Simulation summary

Al12CaIr6 (#166) | r2SCAN meta-GGA | average volume per atom: 17 A^3/atom
CaMgAuGa (Amm2) | r2SCAN meta-GGA | average volume per atom: 21 A^3/atom
C6H12N2O2S (#2) | r2SCAN+rVV10 | average volume per atom: 8 A^3/atom; vs experiment: volume = 8.89 Å³/atom (296 K, diffraction)
AuSe5Y7 (#63) | r2SCAN+rVV10 | average volume per atom: 25 A^3/atom
BiNi2Se3 (#164) | r2SCAN meta-GGA | average volume per atom: 20 A^3/atom
Ca3CuZn8 (#160) | r2SCAN meta-GGA | average volume per atom: 18 A^3/atom
hemimorphite (Zn4Si2O7(OH)2·H2O) | r2SCAN meta-GGA | average volume per atom: 11 A^3/atom; vs experiment: volume = 11.48 Å³/atom (diffraction)
CeO4SrV (#107) | r2SCAN+U | average volume per atom: 13 A^3/atom
C26H36Br2N4O6 (#2) | r2SCAN+rVV10 | average volume per atom: 9 A^3/atom
Mg3MnN3 (#194) | r2SCAN meta-GGA | average volume per atom: 13 A^3/atom
AsBr6Fr2Na (#225) | r2SCAN+rVV10 | average volume per atom: 34 A^3/atom
Fr2I6Np (#225) | r2SCAN+rVV10 | average volume per atom: 46 A^3/atom
IrNaO6Rb2 (#225) | r2SCAN meta-GGA | average volume per atom: 15 A^3/atom
CaCl6NdTl (#163) | r2SCAN+rVV10 | average volume per atom: 32 A^3/atom
SrLa2YRu (P4/mmm) | r2SCAN meta-GGA | average volume per atom: 36 A^3/atom
La6PtSe3S2 (C2/m) | r2SCAN+rVV10 | average volume per atom: 27 A^3/atom
UAmO4 (R-3m) | r2SCAN+U | average volume per atom: 13 A^3/atom
CuS2ScSeSn (#63) | r2SCAN meta-GGA | average volume per atom: 21 A^3/atom
La2Ni3AuGe4 (P-4m2) | r2SCAN meta-GGA | average volume per atom: 18 A^3/atom
As2Cs2KRb2Sb2 (#12) | r2SCAN+rVV10 | average volume per atom: 40 A^3/atom
Al6Pd2Zn (#12) | r2SCAN meta-GGA | average volume per atom: 15 A^3/atom
La3Ru2Si4 (C2/m) | r2SCAN meta-GGA | average volume per atom: 21 A^3/atom
Al3LaY (#63) | r2SCAN meta-GGA | average volume per atom: 26 A^3/atom
As4Cu2GeSn (#82) | r2SCAN meta-GGA | average volume per atom: 23 A^3/atom